Computed values

Y3GaO6 (Cmc21) by Boltzmann equation in the hybrid HSE06 => off-diagonal share of the lattice thermal conductivity at 300 K in an HSE06 BTE calculation 9.60 %, max-to-min anisotropy ratio of the phonon thermal conductivity at 300 K from HSE06 BTE calculations 1.78, lowest directional lattice thermal conductivity at 300 K from the Boltzmann transport equation with HSE06 3.50 W m-1 K-1, average frequency-normalised phonon broadening at 300 K at the HSE06 level 2.0 %, average lattice thermal conductivity at 300 K (HSE06) 4.79 W m-1 K-1
inverse spinel Zn2SnO4 (Imma) by Boltzmann equation in the hybrid HSE06 => off-diagonal share of the lattice thermal conductivity at 300 K in an HSE06 BTE calculation 3.55 %, maximum-to-minimum directional phonon thermal conductivity ratio at 300 K from HSE06 1.33, smallest eigenvalue of the HSE06 κl tensor at 300 K 10.8 W m-1 K-1, average frequency-normalised phonon broadening at 300 K at the HSE06 level 2.3 %, mean phonon thermal conductivity at 300 K from Boltzmann transport with the HSE06 hybrid functional 12.05 W m-1 K-1
orthorhombic BaLu2O4 (Cmcm, no. 63) by Boltzmann equation in the hybrid HSE06 => off-diagonal share of the lattice thermal conductivity at 300 K in an HSE06 BTE calculation 5.03 %, max-to-min anisotropy ratio of the phonon thermal conductivity at 300 K from HSE06 BTE calculations 1.65, lowest directional lattice thermal conductivity at 300 K from the Boltzmann transport equation with HSE06 5.62 W m-1 K-1, average phonon linewidth-to-frequency ratio at 300 K from the Boltzmann transport equation with HSE06 2.47 %, average lattice thermal conductivity at 300 K (HSE06) 6.95 W m-1 K-1
MgB4 (Pnma) by Boltzmann equation in the hybrid HSE06 => off-diagonal share of the lattice thermal conductivity at 300 K in an HSE06 BTE calculation 3.62 %, max-to-min anisotropy ratio of the phonon thermal conductivity at 300 K from HSE06 BTE calculations 1.35, lowest directional lattice thermal conductivity at 300 K from the Boltzmann transport equation with HSE06 13.16 W m-1 K-1, average phonon linewidth-to-frequency ratio at 300 K from the Boltzmann transport equation with HSE06 1.07 %, average lattice thermal conductivity at 300 K (HSE06) 14.97 W m-1 K-1
monoclinic Li2SnSe3 (Cc, no. 9) by Boltzmann equation in the hybrid HSE06 => off-diagonal share of the lattice thermal conductivity at 300 K in an HSE06 BTE calculation 3.00 %, max-to-min anisotropy ratio of the phonon thermal conductivity at 300 K from HSE06 BTE calculations 1.59, lowest directional lattice thermal conductivity at 300 K from the Boltzmann transport equation with HSE06 2.53 W m-1 K-1, average phonon linewidth-to-frequency ratio at 300 K from the Boltzmann transport equation with HSE06 1.89 %, average lattice thermal conductivity at 300 K (HSE06) 3.06 W m-1 K-1
orthorhombic CuNiMnO4 (Imma, no. 74) by Boltzmann equation in the hybrid HSE06 => off-diagonal share of the lattice thermal conductivity at 300 K in an HSE06 BTE calculation 10.05 %, average phonon linewidth-to-frequency ratio at 300 K from the Boltzmann transport equation with HSE06 3.71 %
orthorhombic Zn2NI (Pnma, no. 62) by Boltzmann equation in the hybrid HSE06 => off-diagonal share of the lattice thermal conductivity at 300 K in an HSE06 BTE calculation 16.69 %, max-to-min anisotropy ratio of the phonon thermal conductivity at 300 K from HSE06 BTE calculations 1.35, lowest directional lattice thermal conductivity at 300 K from the Boltzmann transport equation with HSE06 1.43 W m-1 K-1, average phonon linewidth-to-frequency ratio at 300 K from the Boltzmann transport equation with HSE06 5.87 %, average lattice thermal conductivity at 300 K (HSE06) 1.6 W m-1 K-1
orthorhombic Mg3CdO4 (Pmn21, no. 31) by Boltzmann equation in the hybrid HSE06 => off-diagonal share of the lattice thermal conductivity at 300 K in an HSE06 BTE calculation 1.36 %, max-to-min anisotropy ratio of the phonon thermal conductivity at 300 K from HSE06 BTE calculations 1.26, lowest directional lattice thermal conductivity at 300 K from the Boltzmann transport equation with HSE06 20.47 W m-1 K-1, average phonon linewidth-to-frequency ratio at 300 K from the Boltzmann transport equation with HSE06 0.71 %, average lattice thermal conductivity at 300 K (HSE06) 22.7 W m-1 K-1
alpha-NaFeO2-type SrHfN2 by Boltzmann equation in the hybrid HSE06 => off-diagonal share of the lattice thermal conductivity at 300 K in an HSE06 BTE calculation 3.16 %, max-to-min anisotropy ratio of the phonon thermal conductivity at 300 K from HSE06 BTE calculations 1.40, lowest directional lattice thermal conductivity at 300 K from the Boltzmann transport equation with HSE06 6.22 W m-1 K-1, average phonon linewidth-to-frequency ratio at 300 K from the Boltzmann transport equation with HSE06 3.37 %, average lattice thermal conductivity at 300 K (HSE06) 7.9 W m-1 K-1
orthorhombic SrTa2O6 (Pbcn, no. 60) by Boltzmann equation in the hybrid HSE06 => off-diagonal share of the lattice thermal conductivity at 300 K in an HSE06 BTE calculation 12.01 %, max-to-min anisotropy ratio of the phonon thermal conductivity at 300 K from HSE06 BTE calculations 2.18, smallest eigenvalue of the HSE06 κl tensor at 300 K 2.36 W m-1 K-1, average phonon linewidth-to-frequency ratio at 300 K from the Boltzmann transport equation with HSE06 1.93 %, mean phonon thermal conductivity at 300 K from Boltzmann transport with the HSE06 hybrid functional 3.39 W m-1 K-1
monoclinic ZrVO4 (P2/c, no. 13) by Boltzmann equation in the hybrid HSE06 => off-diagonal share of the lattice thermal conductivity at 300 K in an HSE06 BTE calculation 6.33 %, average phonon linewidth-to-frequency ratio at 300 K from the Boltzmann transport equation with HSE06 1.90 %
triclinic Ca2V2O7 (P-1, no. 2) by Boltzmann equation in the hybrid HSE06 => off-diagonal share of the lattice thermal conductivity at 300 K in an HSE06 BTE calculation 20.82 %, max-to-min anisotropy ratio of the phonon thermal conductivity at 300 K from HSE06 BTE calculations 1.59, lowest directional lattice thermal conductivity at 300 K from the Boltzmann transport equation with HSE06 2.15 W m-1 K-1, average phonon linewidth-to-frequency ratio at 300 K from the Boltzmann transport equation with HSE06 3.26 %, average lattice thermal conductivity at 300 K (HSE06) 2.64 W m-1 K-1
rhombohedral Y6UO12 (R-3, no. 148) by Boltzmann equation in the hybrid HSE06 => off-diagonal share of the lattice thermal conductivity at 300 K in an HSE06 BTE calculation 11.36 %, max-to-min anisotropy ratio of the phonon thermal conductivity at 300 K from HSE06 BTE calculations 1.24, lowest directional lattice thermal conductivity at 300 K from the Boltzmann transport equation with HSE06 4.40 W m-1 K-1, average frequency-normalised phonon broadening at 300 K at the HSE06 level 2.2 %, mean phonon thermal conductivity at 300 K from Boltzmann transport with the HSE06 hybrid functional 4.76 W m-1 K-1
Mg2InSbN4 (Pmn21) by Boltzmann equation in the hybrid HSE06 => off-diagonal share of the lattice thermal conductivity at 300 K in an HSE06 BTE calculation 0.22 %, max-to-min anisotropy ratio of the phonon thermal conductivity at 300 K from HSE06 BTE calculations 1.60, lowest directional lattice thermal conductivity at 300 K from the Boltzmann transport equation with HSE06 39.10 W m-1 K-1, average frequency-normalised phonon broadening at 300 K at the HSE06 level 0.4 %, mean phonon thermal conductivity at 300 K from Boltzmann transport with the HSE06 hybrid functional 50.50 W m-1 K-1
tetragonal LiCa2FeN2 (P42/mnm, no. 136) by Boltzmann equation in the hybrid HSE06 => off-diagonal share of the lattice thermal conductivity at 300 K in an HSE06 BTE calculation 4.10 %, average phonon linewidth-to-frequency ratio at 300 K from the Boltzmann transport equation with HSE06 1.50 %
orthorhombic Ba2YInTe5 (Cmc21, no. 36) by Boltzmann equation in the hybrid HSE06 => off-diagonal share of the lattice thermal conductivity at 300 K in an HSE06 BTE calculation 11.00 %, maximum-to-minimum directional phonon thermal conductivity ratio at 300 K from HSE06 3.4, smallest eigenvalue of the HSE06 κl tensor at 300 K 0.50 W m-1 K-1, average frequency-normalised phonon broadening at 300 K at the HSE06 level 2.1 %, mean phonon thermal conductivity at 300 K from Boltzmann transport with the HSE06 hybrid functional 0.97 W m-1 K-1
AlVO3 (R-3) by Boltzmann equation in the hybrid HSE06 => off-diagonal share of the lattice thermal conductivity at 300 K in an HSE06 BTE calculation 2.20 %, average phonon linewidth-to-frequency ratio at 300 K from the Boltzmann transport equation with HSE06 0.97 %
σ-Ni2P2O7 by Boltzmann equation in the hybrid HSE06 => off-diagonal share of the lattice thermal conductivity at 300 K in an HSE06 BTE calculation 17.03 %, average phonon linewidth-to-frequency ratio at 300 K from the Boltzmann transport equation with HSE06 3.64 %
tetragonal K2HgSnTe4 (I-42m, no. 121) by Boltzmann equation in the hybrid HSE06 => off-diagonal share of the lattice thermal conductivity at 300 K in an HSE06 BTE calculation 15.42 %, maximum-to-minimum directional phonon thermal conductivity ratio at 300 K from HSE06 3.25, smallest eigenvalue of the HSE06 κl tensor at 300 K 0.33 W m-1 K-1, average frequency-normalised phonon broadening at 300 K at the HSE06 level 6.2 %, mean phonon thermal conductivity at 300 K from Boltzmann transport with the HSE06 hybrid functional 0.57 W m-1 K-1
cubic AlSb by Boltzmann equation in the hybrid HSE06 => off-diagonal share of the lattice thermal conductivity at 300 K in an HSE06 BTE calculation 0.40 %, max-to-min anisotropy ratio of the phonon thermal conductivity at 300 K from HSE06 BTE calculations 1.00, lowest directional lattice thermal conductivity at 300 K from the Boltzmann transport equation with HSE06 60.56 W m-1 K-1, average phonon linewidth-to-frequency ratio at 300 K from the Boltzmann transport equation with HSE06 0.16 %, mean phonon thermal conductivity at 300 K from Boltzmann transport with the HSE06 hybrid functional 60.56 W m-1 K-1, directionally averaged HSE06 κL at 300 K with 50 nm grains 11.6 W m-1 K-1; vs experiment: thermal conductivity = 57 W/(m K) (300 K, handbook value)
rhombohedral Ba4ZrO6 (R-3c, no. 167) by Boltzmann equation in the hybrid HSE06 => off-diagonal share of the lattice thermal conductivity at 300 K in an HSE06 BTE calculation 22.85 %, maximum-to-minimum directional phonon thermal conductivity ratio at 300 K from HSE06 1.62, smallest eigenvalue of the HSE06 κl tensor at 300 K 1.49 W m-1 K-1, average frequency-normalised phonon broadening at 300 K at the HSE06 level 3.7 %, mean phonon thermal conductivity at 300 K from Boltzmann transport with the HSE06 hybrid functional 1.80 W m-1 K-1
tetragonal Cd2GeSiP4 (I-4, no. 82) by Boltzmann equation in the hybrid HSE06 => off-diagonal share of the lattice thermal conductivity at 300 K in an HSE06 BTE calculation 0.00 %, max-to-min anisotropy ratio of the phonon thermal conductivity at 300 K from HSE06 BTE calculations 1.07, lowest directional lattice thermal conductivity at 300 K from the Boltzmann transport equation with HSE06 13.52 W m-1 K-1, average phonon linewidth-to-frequency ratio at 300 K from the Boltzmann transport equation with HSE06 0.80 %, average lattice thermal conductivity at 300 K (HSE06) 14.18 W m-1 K-1
monoclinic MgNiGe2O6 (C2/c, no. 15) by Boltzmann equation in the hybrid HSE06 => off-diagonal share of the lattice thermal conductivity at 300 K in an HSE06 BTE calculation 3.74 %, average phonon linewidth-to-frequency ratio at 300 K from the Boltzmann transport equation with HSE06 1.30 %
tetragonal Sn2GeSi (I-42d, no. 122) by Boltzmann equation in the hybrid HSE06 => off-diagonal share of the lattice thermal conductivity at 300 K in an HSE06 BTE calculation 0.37 %, max-to-min anisotropy ratio of the phonon thermal conductivity at 300 K from HSE06 BTE calculations 1.05, lowest directional lattice thermal conductivity at 300 K from the Boltzmann transport equation with HSE06 59.80 W m-1 K-1, average phonon linewidth-to-frequency ratio at 300 K from the Boltzmann transport equation with HSE06 0.36 %, average lattice thermal conductivity at 300 K (HSE06) 61.89 W m-1 K-1
Sc2MoO6 (P42/mnm) by Boltzmann equation in the hybrid HSE06 => off-diagonal share of the lattice thermal conductivity at 300 K in an HSE06 BTE calculation 17.52 %, max-to-min anisotropy ratio of the phonon thermal conductivity at 300 K from HSE06 BTE calculations 1.01, smallest eigenvalue of the HSE06 κl tensor at 300 K 5.05 W m-1 K-1, average phonon linewidth-to-frequency ratio at 300 K from the Boltzmann transport equation with HSE06 5.50 %, mean phonon thermal conductivity at 300 K from Boltzmann transport with the HSE06 hybrid functional 5.07 W m-1 K-1
rhombohedral Gd3InO6 (R-3, no. 148) by Boltzmann equation in the hybrid HSE06 => off-diagonal share of the lattice thermal conductivity at 300 K in an HSE06 BTE calculation 4.73 %, average frequency-normalised phonon broadening at 300 K at the HSE06 level 1.9 %
BiTeSe (C2/m) by Boltzmann equation in the hybrid HSE06+D3 (remark: relaxed again to an a axis 10% shorter than its try's) => off-diagonal share of the lattice thermal conductivity at 300 K in an HSE06 BTE calculation 6.86 %, average phonon linewidth-to-frequency ratio at 300 K from the Boltzmann transport equation with HSE06 4.09 %
calcite-type GaBO3 by Boltzmann equation in the hybrid HSE06 => off-diagonal share of the lattice thermal conductivity at 300 K in an HSE06 BTE calculation 3.00 %, max-to-min anisotropy ratio of the phonon thermal conductivity at 300 K from HSE06 BTE calculations 1.02, lowest directional lattice thermal conductivity at 300 K from the Boltzmann transport equation with HSE06 15.54 W m-1 K-1, average phonon linewidth-to-frequency ratio at 300 K from the Boltzmann transport equation with HSE06 1.20 %, average lattice thermal conductivity at 300 K (HSE06) 15.65 W m-1 K-1
ZrCuSiAs-type LaZnAsO by Boltzmann equation in the hybrid HSE06 => off-diagonal share of the lattice thermal conductivity at 300 K in an HSE06 BTE calculation 1.94 %, max-to-min anisotropy ratio of the phonon thermal conductivity at 300 K from HSE06 BTE calculations 2.58, lowest directional lattice thermal conductivity at 300 K from the Boltzmann transport equation with HSE06 3.03 W m-1 K-1, average phonon linewidth-to-frequency ratio at 300 K from the Boltzmann transport equation with HSE06 1.87 %, average lattice thermal conductivity at 300 K (HSE06) 6.22 W m-1 K-1
orthorhombic SrGd2O4 (Pnma, no. 62) by Boltzmann equation in the hybrid HSE06 => off-diagonal share of the lattice thermal conductivity at 300 K in an HSE06 BTE calculation 18.96 %, average phonon linewidth-to-frequency ratio at 300 K from the Boltzmann transport equation with HSE06 4.17 %
Zn2GaO2N (Cmc21) by Boltzmann equation in the hybrid HSE06 => off-diagonal share of the lattice thermal conductivity at 300 K in an HSE06 BTE calculation 1.00 %, max-to-min anisotropy ratio of the phonon thermal conductivity at 300 K from HSE06 BTE calculations 1.18, lowest directional lattice thermal conductivity at 300 K from the Boltzmann transport equation with HSE06 34.59 W m-1 K-1, average phonon linewidth-to-frequency ratio at 300 K from the Boltzmann transport equation with HSE06 1.10 %, average lattice thermal conductivity at 300 K (HSE06) 37.9 W m-1 K-1
hexagonal CaAl2P2 (P63/mmc, no. 194) by Boltzmann equation in the hybrid HSE06 => off-diagonal share of the lattice thermal conductivity at 300 K in an HSE06 BTE calculation 1.46 %, max-to-min anisotropy ratio of the phonon thermal conductivity at 300 K from HSE06 BTE calculations 1.52, smallest eigenvalue of the HSE06 κl tensor at 300 K 11.68 W m-1 K-1, average phonon linewidth-to-frequency ratio at 300 K from the Boltzmann transport equation with HSE06 0.68 %, mean phonon thermal conductivity at 300 K from Boltzmann transport with the HSE06 hybrid functional 15.70 W m-1 K-1